When TiVB$_{2}$ (Pmma, orthorhombic) is calculated with DFT-PBEsol, the calculated band gap is 0.00 eV.
When PbNd3Sn3TaO14 (P3121) is calculated with DFT-HSE06 (remark: 4f levels left out), the calculated band gap is 3.69 eV.
When Li2HfTiRhIrGeSi (R3m) is calculated with DFT-r2SCAN, the calculated band gap is 1.51 eV.
We ran DFT-HSE06 on LiTaCoGa (F$\bar{4}$3m, cubic) and found that its calculated band gap is 1.59 eV.
We ran r2SCAN+rVV10 on SrGa$_{2}$Ge$_{2}$As$_{2}$ (R$\bar{3}$m, rhombohedral) and found that its calculated band gap is 0.08 eV.
We ran r2SCANh on B1 gallium mononitride and found that its calculated band gap is 1.95 eV. In the lab, GaN (hexagonal, P63mc) shows a band gap of 3.4 eV.
We ran DFT-HSE06 on ZnGaGeN$_{3}$ (P2$_{1}$, monoclinic) and found that its calculated band gap is 3.16 eV. Experimentally, ZnGaGeN3 (alloy, P63mc) has a band gap of 3.03 eV (diffuse reflectance).
When cinnabar-type HgSe (P3121) is calculated with DFT-HSE06, the calculated band gap is 1.42 eV. Measurements on HgSe (F-43m) find a band gap of 0.0 eV (zero-gap material).